MgCu4P2 (space group #136) by a learned potential, at 300 K with vibrations, on a structure that the potential relaxed and DFT didn't => mean atomic volume at T = 300 K from a machine-learned force field with lattice vibrations 13.90 Å³ per atom
tetragonal AgInS2 by HSE06 => theoretical band gap 1.52 eV; vs measured: band gap = 1.87 eV (chalcopyrite, 300 K)
Cs2Au2Cl5 (space group #2) by r²SCAN => ratio of the largest to the intermediate plasma frequency (r2SCAN) 12.1
HfTaCAs (space group #164) by GGA-PBEsol => electron-phonon resistivity at 300 K 15.2 micro-ohm cm
K2Pt3O4 (space group #166) by r²SCAN (remark: without LO-TO splitting) => highest-frequency Γ mode without LO–TO splitting 601 cm^-1
BaCa(BO3)F (space group P-62m) by r²SCAN => theoretical band gap 3.62 eV
LiPdH (space group #123) by GGA-PBEsol => electron-phonon-coupling-weighted log-average phonon energy 40.2 meV, electron–phonon coupling constant times mean square phonon energy 1111 meV²
1T-Nb2CS2 by optB86b-vdW => enthalpy of formation -0.99 eV per atom
CuCl-IV by r2SCAN+rVV10 => net spin moment 0.00 μB/atom
K2CdGe2F12 (space group I-4) by r²SCAN => average volume per atom 16.5 Å³ per atom
ScSCl (space group #59) by r2SCAN+rVV10 => density ρ 2.71 g/cc, crystal binding energy relative to isolated atoms 5.20 eV per atom
Zn2V3IO12 (space group P21) by a learned potential, Reuss's bound at 300 K, on a structure that the potential relaxed and DFT didn't => MLFF Reuss bound on the bulk modulus at T = 300 K 95.5 GPa
Ba2Ti2SiO8 (space group #7) by HSE06 => theoretical band gap 5.52 eV
LuNbO4 (space group I41/amd) by HSE06 => theoretical smallest direct band-gap energy E_g,dir 5.64 eV
Y3Tl4Ge (space group I4/mcm) by r²SCAN => net spin moment 0.00 μB/atom
Bi4CdTe7 (space group #164) by r2SCAN+rVV10 => lowest optical phonon frequency at Γ 15 cm^-1, ω_max(Γ) with LO–TO splitting 146 cm^-1
KSbS2 (space group #14) by r2SCAN+rVV10 => theoretical smallest direct band-gap energy E_g,dir 1.67 eV; vs measured: KSbS2 (C2/c): band gap = 1.67 eV (polycrystal, 300 K, database entry flagged as not calculated)
ScCl2F (space group #71) by r2SCAN+rVV10 => enthalpy of formation -3.10 eV per atom
Ruddlesden-Popper Ba2PbO4 by r²SCAN => ion-clamped dielectric constant (r²SCAN) 4.58
LiMg4In (space group Cmmm) by GGA-PBEsol => 300 K nanowire resistivity for a square cross section 8 nm on a side 19.2 micro-ohm cm
Li2AuZn (space group F-43m) by phonons alone in PBEsol, at 300 K => electron mean free path at 300 K 10.2 nm
Li2Mg2HfSe5 (space group #12) by HSE06 => theoretical smallest direct band-gap energy E_g,dir 2.58 eV
Cs2ThCl6 (space group Fm-3m) by r2SCAN+rVV10 => enthalpy of formation -2.54 eV per atom; vs measured: Cs2ThCl6 (P-3m1): formation enthalpy = -508.7 kcal/mol (298 K, solution calorimetry)
Sn3Se2S4 (space group #12) by r2SCAN+rVV10 => density ρ 4.89 g/cc, E_hull (compound itself excluded from the hull) 4 meV atom⁻¹, crystal binding energy relative to isolated atoms 3.61 eV per atom